Calculated properties

* C6H3O4N2Cl in C2/c: hybrid DFT (HSE06) computed min. direct gap 3.53 eV
* SnBa2S4 in P21/c, #14: hybrid DFT (HSE06) computed min. direct gap 3.06 eV, theoretical density 4.22 g/cc, decomposition energy ΔEd (compound minus competing phases) -8 meV atom⁻¹ [measured: density 4.09 g/cm³ (α, modified β-K2SO4 type)]
* Si2C6H18S in C2/c, #15: hybrid DFT (HSE06) computed min. direct gap 5.64 eV
* SrBa3Sb2O9 in P-1, #2: hybrid DFT (HSE06) computed min. direct gap 5.24 eV, computed E_gap with SO coupling 5.13 eV
* YBO3 in Pnma, #62: hybrid DFT (HSE06) computed min. direct gap 6.56 eV, computed E_gap with SO coupling 6.54 eV, theoretical density 4.59 g/cc, decomposition energy ΔEd (compound minus competing phases) 83 meV atom⁻¹
* CdCa3O4 in Cmmm, #65: hybrid DFT (HSE06) computed min. direct gap 4.48 eV, computed E_gap with SO coupling 4.19 eV
* BaNaTeF in P4/nmm, #129: hybrid DFT (HSE06) computed min. direct gap 3.55 eV
* ThPtSe2 in P3m1, #156: hybrid DFT (HSE06) computed min. direct gap 0.20 eV, computed E_gap with SO coupling 0.18 eV
* LiBaF3 in Pm-3m: hybrid DFT (HSE06) computed min. direct gap 8.75 eV, computed E_gap with SO coupling 8.69 eV [measured: band gap 9.8 eV, optical gap 10.08 eV (single crystal, VUV absorption edge)]
* CuDyBaTe3 in Cmcm, #63: hybrid DFT (HSE06) (remark: 4f levels left out) computed min. direct gap 1.49 eV
* GaSiO3 in P-31m, #162: hybrid DFT (HSE06) computed min. direct gap 5.27 eV
* AsS2 in P21, #4: hybrid DFT (HSE06) computed min. direct gap 2.06 eV
* BiAgCa in P63mc, #186: DFT (r2SCAN) computed min. direct gap 0.09 eV
* LuBiB2O6 in R-3, #148: hybrid DFT (HSE06) computed min. direct gap 5.38 eV
* InYSe2 in R-3m, #166: hybrid DFT (HSE06) computed min. direct gap 2.06 eV
* MgSrBaTeO6 in F-43m, #216: hybrid DFT (HSE06) computed min. direct gap 4.24 eV, computed E_gap with SO coupling 4.24 eV